| formula | symmetry | case | functional | result | measured |
|---|---|---|---|---|---|
| Ti4Cu3Li2Na3O12 | C2/m | - | r2SCAN+U, of the electrons alone, at long wavelengths | birefringence magnitude 0.239; refractive index n 2.211 | - |
| MgTa3N4 | P63/mmc | (10-12) surface | DFT-r2SCAN | surface energy 2.38 J m-2 | - |
| gamma′-Fe4N | Pm-3m | - | DFT-r2SCAN | mean atomic volume 10.9 Å³ per atom | Fe4N (P-43m): volume = 10.89 Å³/atom (diffraction) |
| Ir2Sc2Ba3O12 | Pn-3m | - | DFT-r2SCAN | mean atomic volume 13.8 Å³ per atom | - |
| NbBi3O7 | P2_1 | - | DFT-HSE06 | formation enthalpy -1.67 eV per atom | - |
| Pt2Si | Fm-3m | (110) slab | DFT-r2SCAN | work function Φ 5.25 eV | Pt2Si (I4/mmm): work function = 5.6 eV |
| V3BC2 | Cmcm | spin-orbit: if heavy | linear response in r2SCAN | electron-phonon mass enhancement parameter λ 0.48 | - |
| GaAg2RbCs2S4 | P2_1/c | temperature: 300 | Boltzmann equation in PET-MAD, on a structure that the potential relaxed and DFT didn't | isotropic average of the lattice thermal conductivity κl at 300 K from MLP-based BTE calculations 0.27 W/m-K; lattice thermal conductivity along the most conductive direction at 300 K from the Boltzmann transport equation with a machine-learned potential 0.31 W/m-K; phonon thermal conductivity κph in the direction where it is lowest, from the Boltzmann equation with an ML potential at 300 K 0.22 W/m-K; max/min LTC anisotropy at 300 K (MLIP-BTE) 1.39; average lattice thermal conductivity without isotope scattering at 300 K from the Boltzmann transport equation with a machine-learned interatomic potential 0.27 W/m-K; avg. phonon linewidth/frequency (300 K, BTE, ML potential) 5.27 % | - |